[r²SCAN shifted to the HSE06 gap] β-ZnP2 (P2_1/c, #14): long-wavelength refractive index = 2.96, ion-clamped dielectric constant = 8.78, real part of the complex refractive index at 589 nm = 3.16, Δn(λ → ∞) = 0.136, birefringence value (Δn) at λ = 589 nm = 0.151, absorption threshold for vertical transitions at α = 1 μm⁻¹ = 1.53 eV [observed: ZnP2 (P41212): refractive index 3.28 (single crystal, at 632.8 nm, in the basal plane, 293 K)]
[r²SCAN shifted to the HSE06 gap] Fr2ZnF5 (P4/mmm, #123): long-wavelength refractive index = 1.61, ion-clamped dielectric constant = 2.58, real part of the complex refractive index at 589 nm = 1.79, Δn(λ → ∞) = 0.186, birefringence value (Δn) at λ = 589 nm = 0.410, absorption threshold for vertical transitions at α = 1 μm⁻¹ = 2.07 eV
[r²SCAN shifted to the HSE06 gap] BaSc2O(BO3)2 (R32, #155): long-wavelength refractive index = 1.61, ion-clamped dielectric constant = 2.58, real part of the complex refractive index at 589 nm = 1.63, Δn(λ → ∞) = 0.016, birefringence value (Δn) at λ = 589 nm = 0.018, ν_d = 46
[r²SCAN+rVV10 shifted to the HSE06 gap] (NO)(IF5)(NO3) (P-1): long-wavelength refractive index = 1.75, ion-clamped dielectric constant = 3.07, real part of the complex refractive index at 589 nm = 1.82, Δn(λ → ∞) = 0.266, birefringence value (Δn) at λ = 589 nm = 0.311, ν_d = 12